{"compound": "monoclinic Ti₈C₃N₄", "space_group": "C2/m", "method": "a learned potential, at 300 K with vibrations, on a structure that the potential relaxed and DFT didn't", "volume at 300 K with vibrations by a learned potential [Å³ per atom]": 10.35}
{"compound": "h-yttrium manganate", "space_group": "P6₃cm", "observed": "volume = 12.37 Å³/atom (180 K, diffraction)", "method": "a learned potential, at 300 K with vibrations, on a structure that the potential relaxed and DFT didn't", "volume at 300 K with vibrations by a learned potential [Å³ per atom]": 12.44}
{"compound": "monoclinic Mg(BF₄)F", "space_group": "C2/c", "method": "a learned potential, at 300 K with vibrations, on a structure that the potential relaxed and DFT didn't", "volume at 300 K with vibrations by a learned potential [Å³ per atom]": 11.81}
{"compound": "ilmenite-type magnesium metagermanate", "observed": "volume = 9.67 Å³/atom (diffraction)", "method": "a learned potential, at 300 K with vibrations, on a structure that the potential relaxed and DFT didn't", "volume at 300 K with vibrations by a learned potential [Å³ per atom]": 9.66}